Simulation summary

WSi2 [P6422], on the lattice of CrSi2; PET-OMat-S+D3(BJ) (machine-learned potential) (remark: without LO-TO splitting); highest zone-center phonon: 539 cm⁻¹; vs lab value: WSi2 (I4/mmm): highest zone-centre phonon 450 cm⁻¹ (film, Raman scattering)
MnFeCoNi5 [Pmm2]; MEAM (force field) (remark: without LO-TO splitting); highest zone-center phonon: 304 cm⁻¹
CuPt-ordered In2PAs [R3m], +1% uniaxial strain along [0001], other dimensions held; DFT-LDA (remark: without LO-TO splitting); highest zone-center phonon: 305 cm⁻¹
GaAl7As8 [P-4m2], +1% equibiaxial strain in (001); DFT (PBEsol) (remark: without LO-TO splitting); highest zone-center phonon: 375 cm⁻¹
Pb4HgSnTe6 [P-3m1]; MACE-MPA-0 (machine-learned potential) (remark: without LO-TO splitting); highest zone-center phonon: 135 cm⁻¹
TiTaPt2Si4 [P2/m]; PET-OMat-S (machine-learned potential) (remark: without LO-TO splitting); highest zone-center phonon: 392 cm⁻¹
Al2PAs [R3m]; PBE+D3(BJ) (remark: without LO-TO splitting); highest zone-center phonon: 429 cm⁻¹
Ba2PSbSe6 [Fm-3m]; MACE-MPA-0 (machine-learned potential) (remark: without LO-TO splitting); highest zone-center phonon: 181 cm⁻¹
Sn4SSe3 [P4/mmm]; DFT (PBEsol) (remark: without LO-TO splitting); highest zone-center phonon: 165 cm⁻¹
BaCaSn2O6 [Fm-3m]; DFT (PBEsol) (remark: without LO-TO splitting); highest zone-center phonon: 789 cm⁻¹
GaAl2NSb2 [Imm2]; PET-OMAD-S (machine-learned potential) (remark: without LO-TO splitting); highest zone-center phonon: 707 cm⁻¹
Al4Te3 [R-3m]; PET-OMat-S (machine-learned potential) (remark: without LO-TO splitting); highest zone-center phonon: 277 cm⁻¹
zircon-type yttrium orthoarsenate, +0.8% [100] uniaxial strain; DFT (PBE) (remark: without LO-TO splitting); highest zone-center phonon: 833 cm⁻¹; vs lab value: unstrained YAsO4 (I41/amd): highest zone-centre phonon 888 cm⁻¹ (powder, Raman)
stannic sulfide, 2D sheet; PBE+D3(BJ) (remark: without LO-TO splitting); highest zone-center phonon: 360 cm⁻¹
1T-HfSe2 [P-3m1], +0.8% uniaxial strain along [11-20]; PBE+D3(BJ) (remark: without LO-TO splitting); highest zone-center phonon: 218 cm⁻¹
α-germanium(II) telluride, pressure: 4.5 GPa; DFT-LDA (remark: without LO-TO splitting); highest zone-center phonon: 124 cm⁻¹; vs lab value: GeTe (rhombohedral, R3m) at ambient pressure: highest zone-centre phonon 140 cm⁻¹ (A1 mode, Raman)
L10 MnGa [P4/mmm], at 6 GPa; r2SCAN meta-GGA (remark: without LO-TO splitting); highest zone-center phonon: 278 cm⁻¹
PbSnSTe [Pmm2]; MACE-MPA-0 (machine-learned potential) (remark: without LO-TO splitting); highest zone-center phonon: 177 cm⁻¹
Zn2SSe [P6_3mc], +2% equibiaxial strain in (0001); PET-OMat-S (machine-learned potential) (remark: without LO-TO splitting); highest zone-center phonon: 311 cm⁻¹
SiGe [R-3m], +2% biaxial strain in the (0001) plane; DFT (PBE) (remark: without LO-TO splitting); highest zone-center phonon: 446 cm⁻¹; vs lab value: Si0.5Ge0.5 (diamond-type random alloy, Fd-3m): highest zone-centre phonon 490 cm⁻¹ (film, 300 K, Raman scattering)
K2NiO2 [I4/mmm], -3.6% biaxial strain parallel to (001), zero out-of-plane strain; SevenNet-l3i5 (machine-learned potential) (remark: without LO-TO splitting); highest zone-center phonon: 843 cm⁻¹
SnSi7 [P-43m]; DFT (PBE) (remark: without LO-TO splitting); highest zone-center phonon: 470 cm⁻¹
SnSiO4 [P2]; MACE-MPA-0 (machine-learned potential) (remark: without LO-TO splitting); highest zone-center phonon: 1002 cm⁻¹
In3AlO6 [R3], -1.2% equibiaxial strain in (0001); MACE-MPA-0 (machine-learned potential) (remark: without LO-TO splitting); highest zone-center phonon: 623 cm⁻¹